DFT results

r2SCAN gives RuMo3 in Pm-3n, cubic an average volume per atom of 15.2 Å^3/atom.
r2SCAN+rVV10 predicts that Sc3Te4 in Cmmm has an average volume per atom of 28.1 Å^3/atom.
r2SCAN+D4 predicts that HfSiTe in P-3m1 has an average volume per atom of 23.2 Å^3/atom. Measurements on HfSiTe (P4/nmm) find a volume of 21.84 Å³/atom (diffraction).
r2SCAN predicts that BiCuCl2F2 in C2/c has an average volume per atom of 20.7 Å^3/atom.
r2SCAN predicts that GdHf3Ti8O23Cl in P1 has an average volume per atom of 12.0 Å^3/atom.
r2SCAN gives Os3YNaSi3 in P4/nmm, tetragonal an average volume per atom of 17.7 Å^3/atom.
r2SCAN+rVV10 predicts that Be2ZnCdTe4 in I-4, tetragonal has an average volume per atom of 26.5 Å^3/atom.
HSE06 predicts that MnMgCu9TlSb4S13 in C2, monoclinic has an average volume per atom of 21.0 Å^3/atom.
r2SCAN predicts that WBaRaO5 in Pnma, orthorhombic has an average volume per atom of 15.8 Å^3/atom.
r2SCANh gives Zn2Cd2PSe2Br in P2221, orthorhombic an average volume per atom of 25.9 Å^3/atom.
r2SCAN+rVV10 predicts that Hf2Ge2TeSe in P4mm, tetragonal has an average volume per atom of 20.6 Å^3/atom.
r2SCAN predicts that Zn2HgO3 in Fdd2, orthorhombic has an average volume per atom of 13.4 Å^3/atom.